Computed values

compound & symmetry & case & measured & theory & result \\
\hline
wurtzite boron phosphide & - & - & BP (F-43m): smallest direct gap 4.25 eV (film, photo- and electroreflectance) & HSE06@PBE & computed E$_g$^dir 3.597 eV \\
L10 PtPd & P4/mmm & -0.5% biaxial strain in the (001) plane & - & GGA-PBEsol & minimum optical phonon frequency ω$_{min}$ at the Γ point (imaginary modes negative) 148.6 cm⁻¹ \\
V$_3$TaNb$_2$C$_6$ & P$\bar{6}$ & applied [11$\bar{2}$0]–[1$\bar{1}$00] shear of +1.2% & - & GGA-PBEsol & density of states N(E) averaged over approximately E$_F$ ± 0.4 eV 0.526 states/eV per atom; E(ε) − E(0) 0.308 meV atom⁻¹; shear component of the stress tensor 0.756 GPa \\
rocksalt silicon carbide & Fm$\bar{3}$m & - & - & GGA-PBEsol & density of states N(E) averaged over approximately E$_F$ ± 0.2 eV 0.148 states/eV per atom \\